When GaPO4 (trigonal, P3121) is measured, the formation enthalpy is -1413 kJ/mol. Within RPA@r2SCAN, CrVO4-type gallium phosphate is found to have an energy of formation of -2.28 eV per atom.
Within hybrid DFT (HSE06), CaAs (space group #194) (started as NiAs type) (remark: doubtful: it includes the strain energy of another functional's geometry) is found to have an energy of formation of -0.82 eV per atom.
SrCaSc4O8 (space group #38) was studied in MS-PBEl (remark: doubtful: it includes the strain energy of another functional's geometry), where its energy of formation equals -3.33 eV per atom.
Within MACE-MPA-0 (machine-learned potential), RhCo3Ni2Cu6 (space group #139) is found to have an energy of formation of 0.14 eV per atom.
Within PET-OMat-S (machine-learned potential), HfRu3Si4 (space group #6) is found to have an energy of formation of -0.48 eV per atom.
LaHfSbO6 (space group #149) was studied in MACE-MPA-0 (machine-learned potential), where its energy of formation equals -2.93 eV per atom.
Within DFT (PBEsol), La2TiZnTa2O2 (space group #115) is found to have an energy of formation of -0.66 eV per atom.
In2B2Al3Sb7 (space group #160) was studied in PET-OMat-S+D3(BJ) (machine-learned potential), where its energy of formation equals 0.26 eV per atom.
Within hybrid DFT (HSE06), SrLaVO4 (space group Cmmm) (remark: doubtful: it includes the strain energy of another functional's geometry) is found to have an energy of formation of -3.12 eV per atom.
Within hybrid DFT (HSE06), Lu3AlO6 (space group #36) is found to have an energy of formation of -3.58 eV per atom.
Within MS-B86bl, SnZrSe3Te (space group #6) (remark: doubtful: it includes the strain energy of another functional's geometry) is found to have an energy of formation of -0.69 eV per atom.
Within DFT-LDA, LiAgGeN2 (space group #115) (remark: doubtful: it includes the strain energy of another functional's geometry) is found to have an energy of formation of 0.03 eV per atom.
SnGe3STeSe2 (space group #38) was studied in mBEEF (remark: doubtful: it includes the strain energy of another functional's geometry), where its energy of formation equals -0.09 eV per atom.
Within HSE06+D3(BJ), ordered W0.75Mo0.25Se2 (space group #187) (remark: doubtful: it includes the strain energy of another functional's geometry) is found to have an energy of formation of -0.65 eV per atom.
Within DFT-LDA, AgCNTe (space group #58) (remark: doubtful: it includes the strain energy of another functional's geometry) is found to have an energy of formation of 0.47 eV per atom.
Pb2SrCaTe4 (space group #10) was studied in DFT-LDA (remark: doubtful: it includes the strain energy of another functional's geometry), where its energy of formation equals -0.99 eV per atom.
ScO3 (space group #63) was studied in DFT (r2SCAN), where its energy of formation equals -2.12 eV per atom.
Within DFT (PBEsol), MgBeHg2Te4 (space group #156) is found to have an energy of formation of -0.28 eV per atom.
Measurements on ScP (Fm-3m) find a formation enthalpy of -343 kJ/mol (298 K, Knudsen effusion at 1767-2209 K). Within PET-OMat-S (machine-learned potential), scandium phosphide (space group #194) is found to have an energy of formation of -1.39 eV per atom.
MgZn6Se5Te2 (space group #160) was studied in SCAN+rVV10 (remark: doubtful: it includes the strain energy of another functional's geometry), where its energy of formation equals -0.71 eV per atom.
silver dithionate (space group #11) was studied in SevenNet-0 (machine-learned potential) (remark: doubtful: it relaxed to a cell whose proportions differ from the given one's by over 8%), where its energy of formation equals -0.56 eV per atom.
Within PET-MAD-S 1.6+D3(BJ) (machine-learned potential), GaB3N2As2 (space group Pmm2) is found to have an energy of formation of 0.22 eV per atom.
Within rSCAN, V3SnO8 (space group #3) (remark: doubtful: it includes the strain energy of another functional's geometry) is found to have an energy of formation of -2.44 eV per atom.
V5Ru4Ir (space group #123) was studied in DFT (r2SCAN), where its energy of formation equals -0.30 eV per atom.
Within DFT-LDA, SrPbTeO6 (space group P312) (remark: doubtful: it includes the strain energy of another functional's geometry) is found to have an energy of formation of -1.85 eV per atom.
V2Rh2In (space group I4/mmm) was studied in DFT (r2SCAN), where its energy of formation equals -0.43 eV per atom.
Within SG4, Sc3Cu2Zn (space group P4/mmm) is found to have an energy of formation of -0.29 eV per atom.
PdSi3 (space group #59) was studied in DFT (PBEsol), where its energy of formation equals -0.08 eV per atom.
Ru3Ir2Si5 (space group #12) was studied in DFT-LDA (remark: doubtful: it includes the strain energy of another functional's geometry), where its energy of formation equals -0.57 eV per atom.
ordered Sn0.5Ge2.5Pb (space group #25) was studied in vdW-DF3-opt2 (remark: doubtful: it includes the strain energy of another functional's geometry), where its energy of formation equals 0.18 eV per atom.
BaSrHgPb (space group #216) was studied in BEEF-vdW, where its energy of formation equals -0.58 eV per atom.
Nb5MoPt4 (space group #123) was studied in DFT (PBEsol), where its energy of formation equals -0.38 eV per atom.